Al4 C4 Zr1 [P-3m1, #164] by r²SCAN => theoretical bandgap 0.00 eV
O4 Sc1 V1 [C2/c, #15] by r2SCAN+rVV10 => E_f -3.17 eV per atom
Al1 Au2 Hf1 [Fm-3m, #225] by r²SCAN => volume 17.8 Å³ per atom
Mn2Ta5S10 [C2221] by r2SCAN+rVV10 => total magnetic moment per atom 0.00 μB/atom
Cu3PSe4 [Pmn21] by HSE => theoretical bandgap 1.30 eV [observed: band gap 1.35 eV (optical band gap)]
F24 Ga4 Li6 Pb1 Zn1 [P312, #149] by r2SCAN+rVV10 => density 4.74 g/cm^3, energy relative to competing phases 21 meV per atom, cohesive energy Ec 4.23 eV per atom
Al1 Pt5 Y1 [P4/mmm, #123] by r²SCAN => incompressibility 183 GPa
Ir1 O40 Sb1 Sn14 Ti4 [P-1, #2] by r2SCANh => E_f -2.08 eV per atom
Al3 Fe1 Sc1 Zr1 [R3m, #160] by r²SCAN => average formation energy E_f for a vacancy set 2.07 eV
Hf3ReOs2N [Fd-3m] by r²SCAN => E_f -0.93 eV per atom
Ca1 Hf1 Se6 Y2 [C2/m, #12] by an optimally tuned hybrid (PBE-based) => SR exact-exchange weight from optimal tuning 36.0 %, spread of the WF selected for tuning 2.61 Å²
Fe2Ga5N7 [Imm2], (010) surface by r²SCAN => surface energy 1.84 J/m2